Calculated properties

## TaPbSe2 (P-6m2, No. 187), under uniaxial strain of -3% in the [11-20] direction, other dimensions fixed
DFT-PBEsol results
remark: without LO-TO splitting
top optical phonon: 289 cm⁻¹

## MnNi3 (Pm-3m, No. 221), (110)-plane biaxial strain: +1.6%
DFT (LDA) results
net moment: 1.00 μB per atom
measured: unstrained MnNi3 (Pm-3m): saturation moment per atom 1.015 μB (ordered, annealed 3 weeks at 470 C, extrapolated to infinite field and 0 K, specific magnetization)

## GaInAsBi (P3m1, No. 156), (11-20)-plane biaxial strain: +2%
PET-OMat-S (machine-learned potential) results
energy relative to the unstrained cell: 6.128 meV/atom
mean in-plane stress, positive in tension: 1.525 GPa

## CdMn2SnO6 (R3)
DFT (LDA) results
net moment: 0.79 μB per atom

## SnSi4C3Ge2 (R3m, No. 160), under 6 GPa
DFT (LDA) results
calculated band gap: 0.00 eV

## SrCa2F6 (P-3m1, No. 164), (0001)-plane biaxial strain: -3.6%
DFT-PBEsol results
lowest optical phonon at the zone centre (negative if imaginary): 97.91 cm⁻¹
mean electronic relative permittivity: 2.341

## NbSi3C2Ge2 (Amm2, No. 38), under 5 GPa
DFT-PBEsol results
longest distance from Ge to its first shell of neighbours: 2.532 Å
change in volume: -3.671 %

## TaNbN2 (P3m1)
rSCAN results
calculated band gap: 0.00 eV

## Cd6S3SeTe2 (P3m1, No. 156)
DFT-PBE results
energy of formation: -0.53 eV per atom

## K2NaCl3 (P-3m1, No. 164), (0001)-plane biaxial strain: -1.2%
HSE06@PBE results
calculated smallest direct gap: 6.305 eV

## KCdSb (P4/nmm, No. 129)
WC results
lowest optical phonon at the zone centre (negative if imaginary): 34.70 cm⁻¹

## PbO, sheet, +3% uniaxial strain in its plane, at right angles to a shortest lattice vector
DFT-PBEsol results
ionization potential: 4.71 eV

## 2H-indium arsenide, (0001)-plane biaxial strain: +2%
r2SCAN+D3(BJ) results
remark: without LO-TO splitting
top optical phonon: 207 cm⁻¹
measured: InAs (P63mc): highest zone-centre phonon 217.2 cm⁻¹ (nanostructure, 78 K, Raman scattering)

## AlB3N2As2 (P3m1)
DFT (LDA) results
calculated band gap: 0.00 eV

## Pb3HfTi2O9 (P4mm, No. 99)
DFT-PBEsol results
remark: doubtful: it relaxed to a cell whose proportions differ from the given one's by over 8%
calculated smallest direct gap: 1.922 eV

## Mg2TlGa (F-43m, No. 216)
DFT-PBE results
volume: 23.4 Å³ per atom

## wurtzite CdS (P63mc), -2% uniaxial strain along [11-20]
DFT-PBEsol results
remark: doubtful
static permittivity: 9.6
measured: unstrained CdS (P63mc): static permittivity 9.02 (300 K, for shear acoustic mode)

## wurtzite magnesium oxide (P63mc, No. 186)
RPBE results
energy of formation: -2.59 eV per atom
measured: MgO (periclase, Fm-3m): formation enthalpy -601.24 kJ/mol (298.15 K)

## ZrNb3O8 (Pmmm, No. 47)
DFT (LDA) results
remark: doubtful: it includes the strain energy of another functional's geometry
energy of formation: -3.11 eV per atom

## In2AlP2As (P3m1, No. 156), constrained to the Ga2AlP2As lattice
DFT-PBE results
elastic constant C13: 87.44 GPa
elastic constant C33: 176.3 GPa
elastic constant C44: 25.49 GPa

## BaSrZrTiO6 (P42/m)
SevenNet-0+D3(BJ) (machine-learned potential) results
energy of formation: -3.29 eV per atom

## VAsI, two-dimensional crystal
DFT-PBE results
net moment: 0.33 μB per atom

## CdZnGa4O8 (F-43m, No. 216), constrained to the CdZnIn4O8 lattice
DFT-PBEsol results
mean distance to the nearest neighbour: 2.134 Å
mean distance from the Ga site to its 6 nearest neighbours: 2.126 Å

## In2Ga5AlN8 (P3m1), -1.6% biaxial strain in the (0001) plane
GFN1-xTB (tight binding) results
volume: 13.6 Å³ per atom